Calculated properties

ordered W0.5Mo0.5SSe (Pm), 2D slab, 1L | LDA (remark: doubtful) | ionization potential: 5.53 eV
zinc-blende indium bismuthide, (110) slab, 9.5 Å thick | PBE | ionization potential: 4.09 eV
indium antimonide, film, in (110) orientation,, t ≈ 11 Å, outermost Sb atoms replaced with Bi | PBEsol | ionization potential: 4.19 eV
Ga2SeS (P3m1), sheet, 1 layer | HSE06@PBE (remark: doubtful) | ionization potential: 6.72 eV
baddeleyite-type hafnium oxide, (001) slab, 10.3 Å thick | HSE03 | ionization potential: 7.98 eV
LiSbSe2 (Cm), (010) slab, 5.6 Å thick | LDA | ionization potential: 4.87 eV
yttrium chromite (Pnma), (100) slab, 11.1 Å thick | RPBE (remark: not the ground state) | ionization potential: 3.74 eV
stolzite (lead tungstate), (001) slab, 14.9 Å thick | rev-vdW-DF2 | ionization potential: 7.28 eV
boron nitride (P-6m2), 2D slab, 3L | HSE06@PBE | ionization potential: 6.59 eV
orthorhombic germanium selenide, 2D slab, 3L | LDA | ionization potential: 4.85 eV [measured: GeSe (orthorhombic (GeS-type, Pnma)): ionisation energy = 5.47 eV (photoemission)]
AlBN2, film, in (010) orientation,, ~10 Å thick, indexed on the ordered crystal's axes, outermost Al replaced by Ga | PBE | ionization potential: 5.13 eV
α-quartz silica (P3221), (0001) slab, 5.5 Å thick | PBE | ionization potential: 7.97 eV [measured: SiO2 (amorphous): ionisation energy = 9.4 eV]